With r2SCAN+SOC, we obtain for tetragonal CaCu2O4Sr (I4/mmm) a density of states within about 0.2 eV of the Fermi level of 0.184 states/eV per atom.
With DFT (PBEsol), we obtain for monoclinic AuCu3Sn4 (C2/m) (-2.4% biaxial strain in the (100) plane) a density of states within about 0.2 eV of the Fermi level of 0.315 states/eV per atom, an energy relative to the unstrained cell of 12.67 meV/atom and a mean in-plane stress, positive in tension of -4.373 GPa.
Calculations on rhombohedral CuInO6Sn2 (R3) with DFT (PBEsol) yield a density of states within about 0.2 eV of the Fermi level of 0.707 states/eV per atom.
Calculations on monoclinic AgCu6Ni (P2/m) (at 5 GPa) with r2SCAN+rVV10 yield a density of states within about 0.2 eV of the Fermi level of 0.337 states/eV per atom.
With HSE03, we obtain for tetragonal Mo5Ti3 (P4/mmm) (-1.2% biaxial strain in the (110) plane) a density of states within about 0.2 eV of the Fermi level of 0.942 states/eV per atom, an energy relative to the unstrained cell of 2.783 meV/atom and a mean in-plane stress, positive in tension of -2.842 GPa.
Calculations on tetragonal Cu5GaZn2 (I4/mmm) (+1.2% uniaxial strain along [110]) with r2SCAN meta-GGA yield a density of states within about 0.2 eV of the Fermi level of 0.264 states/eV per atom, an energy relative to the unstrained cell of 0.299 meV/atom and a uniaxial stress, positive in tension of -0.483 GPa.
Calculations on Sr2AuAl (Amm2) with r2SCAN+SOC yield a density of states within about 0.2 eV of the Fermi level of 0.720 states/eV per atom and a mean Fermi velocity of 3.818 10⁵ m/s.
With DFT (PBEsol), we obtain for V5Cu (P4/mmm) (on the lattice of Nb5Cu) a density of states within about 0.2 eV of the Fermi level of 1.602 states/eV per atom.
Calculations on cubic MoRu (Pm-3m) with SCAN yield a density of states within about 0.2 eV of the Fermi level of 1.341 states/eV per atom, a mean Fermi velocity of 4.605 10⁵ m/s, a spin polarisation near the Fermi level of 24.29 % and a largest spin moment on one atom of 0.484 μB.
With r2SCAN meta-GGA, we obtain for Ru4Ni5 (I4/mmm) a density of states within about 0.2 eV of the Fermi level of 1.452 states/eV per atom, a shear modulus (Hill average) of 122.3 GPa, a Young's modulus (Hill average) of 318.1 GPa, an elastic constant C11 of 454.9 GPa, an elastic constant C12 of 127.8 GPa and an elastic constant C13 of 204.2 GPa.
Calculations on HgMn3S2Te2 (Cm) (on the lattice of HgZn3S2Te2) with r2SCAN meta-GGA yield a density of states within about 0.2 eV of the Fermi level of 0.264 states/eV per atom, a spin polarisation near the Fermi level of -63.64 % and a largest spin moment on one atom of 4.426 μB.
With DFT-LDA, we obtain for monoclinic Al6NbTi (C2/m) a density of states within about 0.2 eV of the Fermi level of 0.338 states/eV per atom.
Calculations on tetragonal Ag3HfTi (P4mm) (on the lattice of HfTiCu3) with r2SCAN meta-GGA yield a density of states within about 0.2 eV of the Fermi level of 0.383 states/eV per atom, a spin polarisation near the Fermi level of -6.57 % and a largest spin moment on one atom of 0.489 μB.
With PBEsol+U+SOC, we obtain for trigonal O2Pr2S (P-3m1) a density of states within about 0.2 eV of the Fermi level of 1.681 states/eV per atom, a largest spin moment on one atom of 1.858 μB and a largest orbital moment on one atom, in size of 1.428 μB.
Calculations on tetragonal HfZnZr4 (P4/mmm) (-1.5% biaxial strain in the (100) plane) with vdW-DF-cx yield a density of states within about 0.2 eV of the Fermi level of 1.288 states/eV per atom.
With N12, we obtain for trigonal CaMn2Sb2 (P-3m1) (on the lattice of CaMn2Bi2) (remark: doubtful: it relaxed to a cell whose proportions differ from the given one's by over 8%) a density of states within about 0.2 eV of the Fermi level of 1.204 states/eV per atom, a spin polarisation near the Fermi level of -33.17 % and a largest spin moment on one atom of 2.791 μB. Experimentally, unstrained CaMn2Sb2 (P-3m1) has an ordered moment of 3.46 μB (for Mn, neutron diffraction).